We ran MACE-MPA-0 (machine-learned potential) on Gd6As2P3Te (C2/m) and found that its lowest q = 0 optical phonon frequency ν_opt (minus sign if imaginary) is 60.29 cm⁻¹.
When Xe (P63/mmc) is calculated with r²SCAN+D3(BJ)-ATM+SOC, the V/N is 61.6 A^3/atom.
We ran RPA@r²SCAN on CaAuAs (I41md) and found that its formation enthalpy is -0.80 eV atom⁻¹.
When TaLaP2 (R-3m) is calculated with DFT (LDA), the calculated band gap Eg is 0.00 eV.
When W2SSe3 (P3m1) is calculated with rev-vdW-DF2, the compression modulus is 53 GPa.
We ran MACE-MPA-0 (machine-learned potential) on Zn3SnSe3Te (R3m) and found that its stiffness matrix element C11 is 60.59 GPa, its stiffness matrix element C12 is 32.55 GPa, its stiffness matrix element C13 is 32.60 GPa, its stiffness matrix element C33 is 77.38 GPa and its stiffness matrix element C44 is -9.48 GPa.
We ran DFT (PBEsol) on Pd2Co (Immm) (spins parallel) and found that its magnetization M is 0.87 Bohr magnetons per atom.
We ran SevenNet-l3i5 (machine-learned potential) on Hg2Cu4SiGeS8 (Amm2) and found that its isotropic shear modulus μ (Hill approximation) is 23.88 GPa, its Hill-averaged Young's modulus is 64.21 GPa, its Poisson's ratio (Hill) is 0.344, its polycrystalline P-wave velocity is 4.387 km/s, its shear sound speed (polycrystalline) is 2.138 km/s and its Debye temperature ΘD from the average sound velocity is 262.9 K.
When C4N5S3 (P-1) (at 6 GPa) is calculated with r²SCAN+D3(BJ), the lattice constant a is 3.859 Å, the unit cell dimension b is 7.978 Å, the unit-cell edge length c is 9.355 Å, the D_calc is 2.642 g/cc, the mean nearest-neighbor separation is 1.423 Å and the d_min(S–first shell) is 1.612 Å. Measurements on C4N5S3 (P-1) find a = 4.446, b = 8.407, c = 9.671 Å (single crystal, 293 K, single-crystal X-ray diffraction, on the paper's own axes).
We ran DFT (PBEsol) on BaNiO3 (P63mc) and found that its lattice constant a is 5.585 Å, its unit-cell edge length c is 4.786 Å, its D_calc is 6.269 g/cc, its mean nearest-neighbor separation is 2.056 Å, its d_min(Ba–first shell) is 2.801 Å and its longest Ba bond length in the first coordination shell is 3.491 Å. In the lab, it shows a = 5.631, c = 4.808 Å (diffraction).
When rock-salt YC is calculated with SOGGA11, the V/N is 16.4 A^3/atom.
When CsCl-type SrO (at 20 GPa) is calculated with DFT (r2SCAN), the conduction-band effective mass is 0.46 m_0. Experimentally, SrO (Fm-3m) at ambient pressure has an electron mass of 0.77 m_e (polaron, Hall mobility).
When V3Co (Pm-3n) (-3% uniaxial strain along [001]) is calculated with TASK, the calculated band gap Eg is 0.00 eV.
We ran DD-RSH-CAM on coesite (SiO2) (C2/c) (+2% biaxial strain in the (100) plane) and found that its absorption edge at α = 10 μm⁻¹ is 11.91 eV, its reflectance at 589 nm is 3.565 %, its n(589 nm) is 1.466, its 589 nm extinction coefficient is 0.000, its n(193 nm) is 1.519 and its 193 nm extinction coefficient is 0.000. As measured, unstrained SiO2 (coesite, monoclinic, C2/c) has a refractive index of 1.599 (at 589 nm).
When Hf2CuYN4 (Cmcm) is calculated with WC, the V/N is 11.9 A^3/atom.
We ran DFT (r2SCAN) on NiCe (Pm-3m) and found that its formation enthalpy is -0.15 eV atom⁻¹. In the lab, NiCe (CrB type, Cmcm) shows a formation enthalpy of -60.6 kJ/mol.